* FeC$_{2}$N$_{2}$S$_{2}$ (C2/m, no. 12), +1.5% axial strain in the [100] direction: r2SCAN+rVV10 (remark: not the ground state; doubtful: two programs disagree under rVV10) lattice constant c 6.076 Å [measured: FeC2N2S2 (C2/m): a = 10.63, b = 3.742, c = 6.168 Å (10 K, neutron powder diffraction, on the paper's own axes)]
* AlB2-type NbB$_{2}$ (P6/mmm, no. 191), (10$\bar{1}$0) biaxial strain, ε = +0.8%: DFT (r2SCAN) lattice constant c 3.349 Å, density 6.785 g/cm³, mean distance to the nearest neighbour 2.005 Å, shortest distance from Nb to its first shell of neighbours 2.447 Å, longest distance from Nb to its first shell of neighbours 2.458 Å, strain normal to the (10-10) plane -0.388 % [measured: unstrained NbB2 (hexagonal, P6/mmm): density 6.98 g/cm³; unstrained NbB2 (ε, hexagonal, P6/mmm): a = 3.089, c = 3.303 Å]